Simulation summary

In2AlN2Sb [P3m1] by GGA-PBE => density of states within about 0.2 eV of the Fermi level 0.222 states/eV per atom
Bi$_{4}$CdZnO$_{12}$ [Pm, #6], (100) plane strained biaxially by +1.6% by PET-OMat-S+D3(BJ) (machine-learned potential) => volume 14.4 Å³ per atom
pseudobrookite Ti$_{2}$MgO$_{5}$, (100) plane strained biaxially by -2% by GGA-PBEsol (remark: doubtful) => hole mass (harmonic mean over directions) 0.984 m_e
ScAgCs$_{2}$Cl$_{6}$ [P4/mmm, #123], (001) plane strained biaxially by +0.75% by SevenNet-0+D3(BJ) (machine-learned potential) => volume 29.4 Å³ per atom
1T-TiSe$_{2}$ by r2SCAN+D3(BJ) => lattice constant a 3.536 Å, lattice constant c 6.030 Å, density 5.233 g/cm³, mean distance to the nearest neighbour 2.546 Å, shortest distance from Ti to its first shell of neighbours 2.546 Å, longest distance from Ti to its first shell of neighbours 2.546 Å [expt.: a = 3.54 Å, density = 5.26 g/cm³ (hexagonal)]
beta-Fe2PO5 [I41/amd], +1% uniaxial strain along [110], other dimensions held by r²SCAN => computed band gap 0.00 eV
Al$_{2}$NbTi [Fm$\bar{3}$m, #225] by optB88-vdW => volume 16.5 Å³ per atom
Na2TaNbO6 [P4/mmm], -1.5% biaxial strain in the (001) plane by GGA-PBEsol => energy relative to the unstrained cell 9.349 meV/atom, mean in-plane stress, positive in tension -8.185 GPa
SnTi$_{5}$N$_{6}$ [C2/m, #12], (001) plane strained biaxially by +1.5% by GGA-PBE => volume 10.4 Å³ per atom
WNb$_{6}$C$_{2}$N$_{5}$ [P3m1, #156], (0001) plane strained biaxially by +1.5% by PW91 => density of states within about 0.4 eV of the Fermi level 0.306 states/eV per atom
PdPtCoFe$_{9}$ [Pm, #6], uniaxial strain ∥ [001]: +0.8% by EAM (force field) => energy relative to the unstrained cell 0.467 meV/atom, uniaxial stress, positive in tension 1.593 GPa
AuHO$_{2}$, atomically thin sheet, ε$_{xx}$ = +1.5%, other strain components zero, x ∥ shortest lattice vector by PBE0@PBE (remark: doubtful) => ionization potential 7.99 eV
W2SSe3 [Pmn21], -0.75% biaxial strain in the (001) plane by MACE-MPA-0+D3(BJ) (machine-learned potential) => volume 19.9 Å³ per atom
ScGaAlN3 [P3m1] by LDA => hole mass (harmonic mean over directions) 0.671 m_e
2H-AlAuO$_{2}$ by GGA-PBEsol (remark: doubtful) => lattice constant c 12.28 Å
ordered Mg$_{0.5}$Zn$_{0.5}$O [P3m1, #156], uniaxial strain ∥ [1$\bar{1}$00]: -1% by rigid-ion Morse (force field) => energy relative to the unstrained cell 0.334 meV/atom, uniaxial stress, positive in tension -0.891 GPa
PbSiC$_{2}$ [P$\bar{6}$m2, #187] by r2SCAN+rVV10 => formation energy 1.53 eV per atom
GaInPSb [Pmm2], +1% biaxial strain in the (001) plane by GGA-PBE => volume 28.4 Å³ per atom
Ta$_{2}$O$_{5}$ [Cmmm, #65] by GGA-PBEsol => energy relative to the Pmm2 structure -29.72 meV/atom
Cd$_{2}$Co [Fddd, #70] by GGA-PBE => net magnetic moment 0.36 μB per atom
Ge$_{5}$Si$_{2}$C [P3m1, #156], (0001) plane strained biaxially by +1% by PET-OMat-S (machine-learned potential) => energy relative to the unstrained cell 2.068 meV/atom, mean in-plane stress, positive in tension 1.637 GPa
Al$_{2}$LuScO$_{6}$ [R3, #146] by GGA-PBE => formation energy -3.25 eV per atom
InAl$_{2}$N$_{3}$ [I4/mmm, #139], lattice fixed to that of Sc$_{2}$InN$_{3}$ by PET-OMat-S (machine-learned potential) => lowest optical phonon at the zone centre (negative if imaginary) -263.3 cm⁻¹
ZnAlInO$_{4}$ [R3m, #160] by HSEsol => computed smallest direct gap 3.546 eV
MnAs [P6$_{3}$/mmc, #194] by vdW-DF2 => density of states within about 0.2 eV of the Fermi level 0.537 states/eV per atom, mean Fermi velocity 4.393 10⁵ m/s, spin polarisation near the Fermi level -1.53 %, largest spin moment on one atom 3.563 μB [expt.: ordered moment = 3.5 μB (NiAs type, powder, for Mn, 130 K, magnetic form factor extrapolated to zero scattering vector, neutron diffraction)]
W2MoO9 [Cmmm], +1.5% uniaxial strain along [001] by GGA-PBE => computed smallest direct gap 0.501 eV
Cr$_{3}$Nb$_{2}$Ti$_{3}$N$_{8}$ [Pm, #6], (010) plane strained biaxially by +3.6% by SevenNet-0 (machine-learned potential) => volume 10.1 Å³ per atom
B1 LaSb by GGA-PBE => density of states within about 0.2 eV of the Fermi level 0.131 states/eV per atom
PbSi$_{5}$ [P3m1, #156] by r²SCAN => bulk modulus 75 GPa
MgPbSn2O6 [P4/mmm] by GGA-PBEsol => volume 13.1 Å³ per atom
PbTa$_{2}$SiGe$_{4}$ [P$\bar{4}$2m, #111] by GGA-PBE => lattice constant a 5.993 Å, lattice constant c 5.956 Å, density 6.890 g/cm³, mean distance to the nearest neighbour 2.522 Å, shortest distance from Pb to its first shell of neighbours 2.855 Å, longest distance from Pb to its first shell of neighbours 2.855 Å
WReSe2Te2 [P3m1] by PET-MAD-S 1.6 (machine-learned potential) (remark: doubtful: it includes the strain energy of another functional's geometry) => formation energy -0.11 eV per atom